Simulation summary

Magnéli phase Ti6O11 in P-1, neutral V(Ti) defect, 2i site at (0.18, 0.3, 0.07), Ti-rich conditions | r2SCAN+U (remark: Another defect let the crystal relax to a form that is 1 meV per atom lower, so the crystal is unstable at 0 K) | formation energy 3.5 eV
ZrSiSe in P4/nmm, dilute Ga solute | r2SCAN (remark: it replaces Si) | heat of solution at saturation 0.03 eV | change of volume 2.2 Å³ per solute atom
tetragonal chalcocite (Cu2S), Cr(Cu) defect, in the growth limit that most favours this defect | r2SCAN with HSE06 band edges | formation energy with Fermi level in mid gap 1.90 eV
BaSiF6 in R-3m, Al(Si) defect | HSE06 (remark: further charges may be stable) | transition level above valence band (0/-1) 1.09 eV | transition level below conduction band (0/-1) 9.07 eV
La4AsSe3(100) surface in I4/mmm, top layer La4AsSe3, then La4AsSe3 | r2SCAN+rVV10 | work function 2.4 eV
wurtzite AlN, nearest-neighbor Hf(Al)–H(i) pair | r2SCAN | binding energy (positive if they attract) (Hf_Al(+1) + H_i(+1) → Hf_Al–H_i(+2)) -0.40 eV | binding energy (positive if they attract) (Hf_Al(+1) + H_i(-1) → Hf_Al–H_i(0)) 1.30 eV | binding energy (positive if they attract) (Hf_Al(0) + H_i(-1) → Hf_Al–H_i(-1)) 0.79 eV
ordered Cd0.5Zn0.5SiAs2(110) surface in I-4, top layer CdSiAs2, then As, from the bulk band edges | HSE06 | ionization potential 5.3 eV
wurtzite ZnO, nearest-neighbor Si(Zn)–H(i) pair | HSE06 (remark: shallow levels aren't counted) | highest stable charge 3 e | lowest stable charge 1 e
La(CN2)Cl in P21/m, S(Cl) defect | r2SCAN with HSE06 band edges | emission width at 300 K (electron capture at charge 0) 0.55 eV
orthorhombic SrSnO3 in Pnma, Sn(Sr) defect | r2SCAN with HSE06 band edges (remark: further charges may be stable) | emission width at 300 K (hole capture at charge 0) 0.60 eV
ordered Hf0.5Zr0.5O2 in Pc, nearest-neighbor Ga(Hf)–Mg(Hf) pair, ordered mixed crystal | r2SCAN (remark: the host may rearrange around Ga_Hf–Mg_Hf(+2); the host may rearrange around Ga_Hf–Mg_Hf(+1)) | transition level above valence band (+2/+1) -0.14 eV
BaSb2Se4 in P21/c, Sn(Sb) defect, at (0.4, 0.03, 0.59) on a 4e lattice site | r2SCAN+rVV10 with HSE06 band edges (remark: further charges may be stable) | transition level above valence band (+1/-1) 0.51 eV | transition level below conduction band (+1/-1) 1.14 eV
NaSmSe2 in R-3m, V(Sm) defect | r2SCAN+rVV10 with HSE06 band edges (remark: further charges may be stable; 4f levels left out) | transition level above valence band (+3/+1) 0.32 eV | transition level below conduction band (+3/+1) 2.22 eV | transition level above valence band (+1/-2) 0.87 eV | transition level below conduction band (+1/-2) 1.67 eV | transition level above valence band (-2/-3) 1.14 eV | transition level below conduction band (-2/-3) 1.40 eV
NiPt3 in P4/mmm, neutral V(Pt) defect, Pt-rich growth, Wyckoff site 1b at x = 0, y = 0, z = 0.5 | r2SCAN | unrelaxed formation energy 1.25 eV | change of net moment -0.1 μB
C13H14Cl2N2Pb in P21/m, (001) surface, ending in Cl over 2 H | r2SCAN+rVV10 | surface energy 0.1 J/m2
HgRh2Se4 in Fd-3m, V(Rh) defect, in the growth limit that most favours this defect | r2SCAN with HSE06 band edges | formation energy with Fermi level in mid gap 2.28 eV
Mg2Cu3Si in P63/mmc, isolated Ga impurity | r2SCAN (remark: it replaces Si) | heat of solution at saturation -0.02 eV | change of volume 3.0 Å³ per solute atom
Na5Hf2F13 in C2/m, V(F) defect, crystallographic position 8j, x/a = 0.13, y/b = 0.27, z/c = 0.93 | r2SCAN with HSE06 band edges (remark: further charges may be stable) | unpaired electrons (charge +1) 0.00 | unpaired electrons (charge 0) 1 | unpaired electrons (charge -1) 0.00
K3Ho(PO4)2 in P21/m, (10-1) surface, ending in 3 O over K, from the bulk band edges | HSE06 (remark: 4f levels left out) | ionization potential 6.5 eV
2H-MoS2, nearest-neighbor Ti(Mo)–V(Mo) pair | r2SCAN (remark: Ti_Mo–v_Mo(-3) may not be converged) | binding energy (positive if they attract) (Ti_Mo(-2) + v_Mo(-1) → Ti_Mo–v_Mo(-3)) -0.11 eV
Ba7Fe(BO3)6 in P-1 | r2SCAN | magnetic moment 0.1 μB/atom
AgMnO4 in P21/c, interstitial Ag, in equilibrium with the phases into which the crystal would decompose | r2SCAN with HSE06 band edges | formation energy with Fermi level in mid gap 0.26 eV
rhombohedral perovskite BiAlO3, Mg(Al) defect, in the growth limit that most favours this defect | r2SCAN with HSE06 band edges | formation energy with Fermi level at valence band top (charge -1) 1.93 eV
baddeleyite-type HfO2, nearest-neighbor C(O)–Zr(Hf) pair | r2SCAN (remark: C_O–Zr_Hf(+6) has rearranged away from the named sites; C_O–Zr_Hf(+6) may not be converged) | transition level above valence band (+6/+4) 1.24 eV
tetragonal rutile SnO2, nearest-neighbor Zn(Sn)–Zn(Sn) pair | HSE06 (remark: the host may rearrange around Zn_Sn–Zn_Sn(0)) | binding energy (positive if they attract) (between neutral defects) 1.96 eV
hexagonal Li2O2 in P63/mmc, (10-12) surface, ending in O over Li | r2SCAN | calculated gap at face 1.91 eV
tetragonal Zn2TiO4 | r2SCAN | volume 11 Å³/atom [experimental value: volume = 10.81 Å³/atom (diffraction)]
Ti1.25Zr3.75Ge3 in P63/mcm, random alloy | r2SCAN | formation energy -0.8 eV/atom
SrGa4(001) surface in I4/mmm, top layer half a plane of Sr, then Ga | r2SCAN | tensile surface stress averaged over directions 1.2 N/m
CaZnO2 in Pna21, V(O) defect, on the 4a site, fractional coordinates 0.1, 0.14, 0.45 | r2SCAN with HSE06 band edges (remark: further charges may be stable) | zero phonon line (hole capture at charge +1) 2.10 eV | relaxation energy (hole capture at charge +1) 1.03 eV | mean phonon energy (hole capture at charge +1) 37 meV | lower bound on the Huang Rhys factor (hole capture at charge +1) 28.1 | classical barrier to nonradiative capture (hole capture at charge +1) 0.28 eV | emission peak if radiative (hole capture at charge +1) 1.07 eV
ordered Sn0.5Ge0.5Te in R3m, V(Sn) defect | HSE06 | transition level above valence band (0/-1) 0.00 eV | transition level below conduction band (0/-1) 0.28 eV | transition level above valence band (-1/-2) 0.03 eV | transition level below conduction band (-1/-2) 0.25 eV
YCuOTe(102) surface in P4/nmm, top layer CuO, then Te, from the bulk band edges | r2SCAN | electron affinity 2.6 eV